Calculated properties

At the r2SCAN meta-GGA level, a (51-1)-oriented surface of calcium manganese oxide Ca5MnO6 (C2/m) shows a surface energy of 0.75 J/m^2. At the GGA-PBEsol level, the niobium palladium phosphide Nb5Pd4P4 (I4/m) shows a heat of formation of -0.85 eV per atom. According to r²SCAN+rVV10, CsHg(NO3)Br2 (P63/mmc) (remark: or more) has an effective hole mass mh* along the direction of largest mass of 50 m_0. According to r2SCAN meta-GGA, a neutral vacancy on the palladium sublattice (V_Pd) in Na-Pd-In-Sn compound NaPd3InSn (P3m1) (Pd-rich) has an energy of formation of 1.26 eV. Experimentally, LaAgSb2 (P4/nmm) has a band gap of 0 eV (a metal, no gap). At the r2SCAN meta-GGA level, the lanthanum silver antimonide LaAgSb2 (P4/nmm) shows a calculated Eg of 0.00 eV. At the r²SCAN+U level, MnFeO(BO3) (Pnma) shows a largest local moment of 4.13 Bohr magnetons, a saturation magnetisation μ_0M_s of 0.00 T and an energy advantage of parallel spin alignment over the best alternative arrangement of -80.3 meV per magnetic atom. At the r²SCAN+rVV10 level, Cu4SiP8 (I41/a) shows a heat of formation of -0.18 eV per atom. According to r2SCAN meta-GGA, a (031)-oriented surface of nickel germanide Ni7Ge4 (Imm2) (no spin) has a surface energy of 1.53 J/m^2. According to r2SCAN meta-GGA, SiS4O14 (P21/c) has a mean atomic volume of 16.6 Å3/atom. According to GW (G0W0 from r²SCAN), the thallium samarium fluoride TlSmF4 (Pnma) (remark: 4f levels left out) has a calculated Eg of 6.19 eV. According to PET-MAD, on structures that it relaxed and DFT didn't, a (010)-oriented surface of lutetium tungsten oxide LuWO4 (P2/c) (remark: on (010), O next to Lu and W, H to O) has a co-adsorption energy of neighbouring H2O fragments from a machine-learning interatomic potential at its own optimised geometries of -0.66 eV. According to r2SCAN meta-GGA, Sn2As2Te5 (P-3m1) has a high-frequency dielectric constant ε∞ (r2SCAN) of 78.32. At the HSEsol level, TlBi3O4Cl2 (P4/mmm) shows a mean atomic volume of 19.0 Å3/atom. According to r2SCAN meta-GGA, the lutetium yttrium oxide LuYO3 (P63/mmc) has a mean atomic volume of 14.6 Å3/atom. At the G0W0 from r²SCAN (with r²SCAN's spin-orbit coupling added) level, LaGeSe3 (P21/c) shows a calculated direct QP gap (G₀W₀+SOC) of 3.15 eV and a calculated minimum direct gap minus fundamental gap from G0W0 with spin-orbit coupling of 0.44 eV. At the r²SCAN+U level, a neutral vacancy on the oxygen sublattice (V_O) in ilmenite CoMnO3 shows a change in total supercell magnetisation on introducing a vacancy of 2 Bohr magnetons. According to r2SCAN meta-GGA, the Sr-Cu-Al compound SrCu2Al9 (I41/amd) has a magnetic moment of 0.00 μ_B/atom. At the r2SCAN meta-GGA level, the hafnium nitride Hf6N5 (C2/m) shows a particle elongation (Gibbs–Wulff construction) of 1.02, a flatness of the minimum-surface-energy crystal shape of 1.01, a Wulff area fraction of the main facet family of 66 %, an average surface energy of the equilibrium crystal shape of 1.685 J/m^2, a ΔEf (5 nm particle) of -1.577 eV per atom and a sphericity Ψ of the equilibrium particle shape of 0.82. According to r2SCAN meta-GGA, a (01-12)-oriented surface of Sc5SbTe4 (R-3m) (remark: on (01−12), next to Sc) has a ΔE‡_diss(NH3*, r²SCAN) of 1.08 eV, a TS energy for NH3 bond scission calculated with the r2SCAN meta-GGA of -0.104 eV and a r2SCAN dissociative adsorption energy of NH3 (adjacent fragments) of -1.43 eV. At the r²SCAN+rVV10 level, the Ti-Ni-Zn compound Ti3NiZn2 (P-3m1) shows a mean atomic volume of 14.6 Å3/atom. At the HSE06 hybrid DFT level, Zr4O5N2 (I4cm) shows a calculated Eg of 3.60 eV. According to r2SCAN meta-GGA, a (11-20)-oriented surface of Sc-Fe-Al compound Sc2Fe3Al (P63/mmc) has a WF of 3.80 eV. At the r2SCAN meta-GGA level, the (001) surface of Ba3Hf2O7 (I4/mmm) shows a cation-site NH3 adsorption energy of -0.60 eV. According to r²SCAN, against HSE06's band edges, an interstitial zinc atom (Zn_i) in scandium molybdenum oxide Sc2Mo3O12 (Pbcn) has an ionisation energy of the defect's deepest level with respect to the closer band edge of 1.33 eV.